First-principles data

1. TaNbC2 [R-3m]: DFT (LDA) density of states within about 0.2 eV of the Fermi energy 0.328 states/eV per atom, average Fermi velocity 7.584 10⁵ m/s
2. In2Ga6Se5S3 [P3m1, trigonal], +0.8% uniaxial strain along [11-20]: PBE+D3(BJ) ⟨ε⊥⟩ -0.192 %
3. manganese selenide (MnSe) [Fm-3m, cubic]: DFT-PBEsol (remark: not the ground state) net magnetic moment μ 2.16 μ_B/atom
4. Cs6OCl4 [R-3c, rhombohedral]: DFT-PBE cell volume per atom 40.8 Å^3/atom; vs measured: volume = 38.18 Å³/atom (diffraction)
5. Ti2PtNiSi2 (titanium platinum nickel silicide) [P21/m, monoclinic]: r²SCAN+rVV10 density of states within about 0.4 eV of the Fermi energy 0.449 states/eV per atom
6. Mo4Se7Te [Pm, monoclinic], +4.5% biaxial strain in the (001) plane, other dimensions held: PBE+D3(BJ) conduction-band effective mass 0.67 m_e
7. CoRhAsBi [P3m1, trigonal]: DFT-PBE cell volume per atom 17.7 Å^3/atom
8. InGa2AlO6 (indium gallium aluminum oxide) [Cm, monoclinic]: SevenNet-l3i5 (machine-learned potential) formation energy -1.94 eV atom⁻¹
9. AuAgCd2Pb2 intermetallic [F222, orthorhombic]: AM05 cell volume per atom 23.2 Å^3/atom
10. Ga3AlN4 (gallium aluminum nitride) [Pm, monoclinic], -2% biaxial strain in the (001) plane: DFT-PBE cell volume per atom 11.2 Å^3/atom
11. HfTiO4 [P-4m2]: DFT-PBE cell parameter a 3.507 Å, cell length c 5.245 Å, crystal density 7.475 g/cm3, average nearest-neighbour interatomic distance 1.988 Å; vs measured: HfTiO4 (Pbcn): density = 7.21 g/cm³
12. ZrTiSi2 [P21/m], -1.5% biaxial strain in the (100) plane: DFT-PBEsol maximum first-shell bond length around silicon 2.860 Å, lattice strain perpendicular to the (100) planes 0.811 %
13. gamma-HMnO2 [P21/c, monoclinic]: DFT-r2SCAN (remark: not the ground state) largest atomic spin magnetic moment 3.795 Bohr magnetons
14. ZrVP [Pnma], -1% biaxial strain in the (100) plane: SevenNet-l3i5 (machine-learned potential) cell volume per atom 15.3 Å^3/atom; vs measured: unstrained ZrVP (Pnma): volume = 15.39 Å³/atom (diffraction)
15. VRuSi (vanadium ruthenium silicide) [F-43m, cubic]: DFT (LDA) formation energy -0.23 eV atom⁻¹
16. rock-salt lanthanum nitride, -2.4% uniaxial strain along [001]: MACE-MPA-0 (machine-learned potential) cell volume per atom 18.5 Å^3/atom; vs measured: unstrained LaN (Fm-3m): volume = 18.30 Å³/atom (diffraction)
17. CdCl2-type magnesium chloride: PBE+D3(BJ) crystal density 2.391 g/cm3, average nearest-neighbour interatomic distance 2.500 Å, cell parameter a 3.615 Å, cell length c 17.53 Å, Mg-site bond length averaged over the 6 nearest neighbours 2.500 Å; vs measured: density = 2.32 g/cm³ (hexagonal, 298 K), a = 3.595, c = 17.59 Å (diffraction)
18. CoCrO4 [Pnma], +3% shear strain between [001] and [100]: PET-OMat-S (machine-learned potential) strain energy per atom 1.027 meV atom⁻¹, stress in shear 0.825 GPa
19. Sn6SSe5 [Amm2, orthorhombic], -2% biaxial strain in the (001) plane: rev-vdW-DF2 cell parameter a 12.50 Å, b lattice parameter 4.147 Å, cell length c 11.83 Å, crystal density 6.172 g/cm3, average nearest-neighbour interatomic distance 2.740 Å, shortest Sn nearest-neighbour distance 2.626 Å
20. hafnium oxide (HfO2) [Pbcn, orthorhombic]: PW91 (remark: doubtful: it includes the strain energy of another functional's geometry) energy relative to the Pa-3 phase -127.8 meV atom⁻¹
21. GaAlN2 [P3m1], -1% biaxial strain in the (0001) plane: DFT-PBE cell volume per atom 11.0 Å^3/atom
22. Cu2AgIn intermetallic [F-43m, cubic]: vdW-DF-C09 bulk elastic modulus 132 GPa
23. A15 Cr3Ge: DFT-PBEsol crystal density 8.182 g/cm3, average nearest-neighbour interatomic distance 2.330 Å, cell parameter a 4.527 Å, minimum pair distance r_min around Cr sites 2.264 Å; vs measured: density = 7.68 g/cm³ (cubic), a = 4.623 Å (β-W type)
24. Er2CuAl3 [R-3m]: DFT (LDA) calculated band-gap energy 0.00 eV
25. L10 NiZn, +3% biaxial strain in the (001) plane, other dimensions held: DFT-PBE average nearest-neighbour interatomic distance 2.571 Å, shortest Ni nearest-neighbour distance 2.571 Å, maximum first-shell bond length around nickel 2.792 Å
26. K2NiF4-type Sr2ZrO4, +2.4% biaxial strain in the (001) plane: PET-MAD-S 1.6 (machine-learned potential) strain energy per atom 12.90 meV atom⁻¹, direction-averaged in-plane stress σip (positive for tension) 5.291 GPa
27. HfTi2GeO8 [P2/m, monoclinic]: DFT-r2SCAN calculated min. direct gap 2.091 eV
28. Hf2GeSiTe2 [P-4m2], +3% biaxial strain in the (001) plane, other dimensions held: DFT-r2SCAN (remark: doubtful: it relaxed to a cell whose proportions differ from the given one's by over 8%) density of states within about 0.2 eV of the Fermi energy 0.207 states/eV per atom, strain energy per atom 26.62 meV atom⁻¹, direction-averaged in-plane stress σip (positive for tension) 5.753 GPa
29. tetragonal perovskite lead titanate, +2% biaxial strain in the (110) plane: mBJ (remark: doubtful) conduction-band effective mass 1.13 m_e
30. titanium dioxide (TiO2) [P3221, trigonal], +1.2% biaxial strain in the (11-20) plane: PET-OMAD-S (machine-learned potential) cell volume per atom 19.8 Å^3/atom; vs measured: unstrained TiO2 (P42/mnm): volume = 10.39 Å³/atom (300 K, diffraction)
31. BaSrNbTiO6 [P4mm, tetragonal], -1.2% biaxial strain in the (001) plane: DFT-PBEsol cell volume per atom 12.6 Å^3/atom
32. orthorhombic ZnSiN2 [Pna21], +1.5% uniaxial strain along [100], other dimensions held: MACE-MPA-0+D3(BJ) (machine-learned potential) strain energy per atom 2.573 meV atom⁻¹, stress along the uniaxial loading direction (positive for tension) 5.237 GPa